Calculations on Ra₂VNbO₆ [Fm-3m, #225] with DFT-HSE06 (remark: not the ground state) yield a maximum site-projected spin moment of 1.622 Bohr magnetons.
With DFT-PBEsol, we obtain for a (001)-oriented AuCu₂ surface [I4₁/amd, #141] (film 5.7 angstroms in thickness) a γ_surf of 1.34 J/m2.
With BEEF-vdW, we obtain for CsRbPdSe2 [C2/m] an electron effective mass of 0.77 m0.
Calculations on Cu2CdGeTe4 [I-42m] with DFT-r2SCAN yield a lattice constant a of 6.187 Å and a unit-cell edge length c of 11.98 Å. Experiment gives it a = 6.13 Å.
With DFT-r2SCAN, we obtain for a film with its surfaces parallel to the (010) planes of ScAu₅ (approximately 8 Å thick, with Pt on the outermost Au sites) a D(E) averaged from about 0.2 eV below to about 0.2 eV above E_F of 0.344 states/eV per atom.
With DFT-r2SCAN, we obtain for Y substituting for Ca in CaPd2Ga3 [P6/mmm] (1 in 6) a D(E) averaged from about 0.4 eV below to about 0.4 eV above E_F of 0.403 states/eV per atom.
Calculations on an iridium atom occupying a cobalt lattice site in cubic Laves phase TiCo₂ (substitution level 1/16) with DFT-PBEsol yield an energy of substitution of -0.34 eV.
Calculations on a cobalt atom occupying a cadmium lattice site in CdIn₂O₄ [I4₁/amd, #141] (substitution level 1/4) with DFT-r2SCAN yield an energy of substitution of 0.83 eV.
With DFT (LDA), we obtain for CoFe [P4mm, #99] a D(E) averaged from about 0.4 eV below to about 0.4 eV above E_F of 0.808 states/eV per atom, a degree of spin polarisation around E_F of -62.09 % and a maximum site-projected spin moment of 2.849 Bohr magnetons. In the lab, CoFe (Pm-3m) shows an ordered moment of 2.9 μB (for Fe, ordered alloy, neutron diffraction and magnetometer).
Calculations on a (110)-oriented Mg₂SSe surface [I-42d, #122] (film 6.1 angstroms in thickness) with DFT-HSE06 yield a calculated smallest valence-to-conduction band gap at the same k-point of 3.769 eV.
Calculations on In substituting for Fe in cubic perovskite SrFeO3 [Pm-3m] (1 in 7) with HSEsol yield a D(E) averaged from about 0.4 eV below to about 0.4 eV above E_F of 0.062 states/eV per atom, a degree of spin polarisation around E_F of 88.64 %, a total spin magnetic moment of the cell of 23 Bohr magnetons and a maximum site-projected spin moment of 3.343 Bohr magnetons.
Calculations on Nb₂CoSi₂ [C2/m, #12] with PET-OMat-S (machine-learned potential) yield an average volume per atom of 14.4 Å^3/atom.
With DFT-PBEsol, we obtain for a manganese atom occupying a ruthenium lattice site (site 1 of 2) in TiTaRu₂ [Cmmm, #65] (substitution level 1/12) an energy of substitution of 0.14 eV.
With DFT-PBEsol, we obtain for a neutral indium-site vacancy (9-fold site) in Sr₂In [P31m, #157] (calculated in a cell of 27 atoms) a D(E) averaged from about 0.4 eV below to about 0.4 eV above E_F of 0.899 states/eV per atom.
With DFT-PBEsol, we obtain for AgCdInSe3 [Cm] (remark: without LO-TO splitting) a highest phonon wavenumber at q = 0 (without LO–TO splitting) of 217 cm⁻¹.
With MACE-MPA-0 (machine-learned potential), we obtain for a sulfur atom occupying a nitrogen lattice site in Ti₃CAsN [P-3m1, #164] (substitution level 1/8) an energy of substitution of 1.85 eV.
Calculations on an indium atom occupying a zinc lattice site (next to 8 Hf, 1 Pt and 5 Zn) in Hf₅PtZn₄ [P4/mmm, #123] (substitution level 1/16) with DFT-PBEsol yield a D(E) averaged from about 0.4 eV below to about 0.4 eV above E_F of 0.596 states/eV per atom.
Calculations on Pd₆InSb [P-6m2, #187] with DFT-PBEsol yield a bulk modulus B_0 of 177 GPa.
Calculations on a (110)-oriented ZrAg₂In surface [P4mm, #99] (film 9.0 angstroms in thickness) with r2SCAN+D3(BJ)-ATM yield a γ_surf of 1.36 J/m2.
Calculations on Zr5Fe4Rh [P4/mmm] with MACE-MPA-0 (machine-learned potential) yield a lowest optical phonon frequency at Γ (imaginary shown as negative) of 39.43 cm⁻¹.
With DFT-PBEsol, we obtain for a sheet of SiTe a CBM depth below vacuum of 4.06 eV.
Calculations on CsRbBi₂S₄ [C2, #5] with DFT-HSE06 yield a calculated smallest valence-to-conduction band gap at the same k-point of 2.721 eV.
With DFT (LDA), we obtain for a (11-20)-oriented LaIrZn surface [P-6m2, #187] (film 6.5 angstroms in thickness) (remark: doubtful: it includes the strain energy of another functional's geometry) a γ_surf of 1.40 J/m2.
Calculations on AlGaSeSTe [Cc, #9] with DFT-r2SCAN yield an average bond length from Ga to its 4 closest atoms of 2.426 Å and an average bond length from Al to its 4 closest atoms of 2.432 Å.